Simulation summary

DFT-PBEsol predicts that Al2GaN3 (P4/nmm) has a min. optical phonon freq. at Γ (imag. as negative) of 148.8 cm⁻¹, an isotropic average of the lattice thermal conductivity tensor at 300 K of 19.87 W m-1 K-1, a phonon thermal conductivity perpendicular to the c-axis at 300 K of 22.54 W m-1 K-1, a lattice contribution to the c-axis thermal conductivity at 300 K of 14.54 W m-1 K-1 and a directionally averaged lattice thermal conductivity at 300 K without isotope scattering of 19.96 W m-1 K-1.

DFT-PBEsol gives Fr2MoAgCl6 (Fm-3m) an orientationally averaged effective hole mass (harmonic average) of 2.455 m_0, a Voigt–Reuss–Hill shear modulus of 11.81 GPa, a Young's modulus E in the Hill approximation of 31.71 GPa, an elastic tensor component C11 of 47.09 GPa, an elastic tensor component C12 of 26.86 GPa and an elastic tensor component C44 of 13.09 GPa.

rVV10 gives bromine pentafluoride (Cmc21) (at 3 GPa) (remark: without LO-TO splitting) a highest-frequency Γ mode without LO–TO splitting of 627 cm⁻¹.

r²SCAN+rVV10 predicts that Sc3BiSeTe5 (Cm) (+2% biaxial strain in the (100) plane) has a min. optical phonon freq. at Γ (imag. as negative) of 43.15 cm⁻¹.

DFT-PBEsol predicts that ZrScAg2Ga2 (C2/m) has a calculated band gap of 0.00 eV.

LDA (VWN) gives AlInCu2Ag2Ti2 (P-4m2) an electronic DOS in a window of about ±0.2 eV centered on the Fermi energy of 0.530 states/eV per atom.

hybrid DFT (HSE06) predicts that IrMn (Pmma) (remark: doubtful: it relaxed to a cell whose proportions differ from the given one's by over 8%) has an electronic DOS in a window of about ±0.4 eV centered on the Fermi energy of 0.663 states/eV per atom and a maximum local spin moment of 4.176 Bohr magnetons.

PET-OMat-S (machine-learned potential) predicts that Sn2As2Te5 (Cm) has a volume per atom of 32.2 Å^3/atom.

DFT (r2SCAN) gives Zr2HfN (C2) (-0.5% uniaxial strain along [100]) an a of 5.581 Å, a lattice constant b of 9.810 Å, a unit-cell parameter c of 5.250 Å, a mass per unit volume of 8.665 g/cm³, an average nearest-neighbor distance of 2.247 Å and a minimum first-shell distance around Hf of 2.232 Å.

GW (G₀W₀@r²SCAN) predicts that PbCaSr2Te4 (P2/m) (+0.5% uniaxial strain along [001]) has a calculated band gap of 3.00 eV.

DFT (r2SCAN) gives Sc2Sr2O5 (C2/m) a calculated direct band gap of 4.394 eV.

Measurements on BiRh (P63/mmc) find a volume of 20.55 Å³/atom (diffraction). PET-OMAD-S (machine-learned potential) predicts that NiAs-type BiRh has a volume per atom of 20.6 Å^3/atom.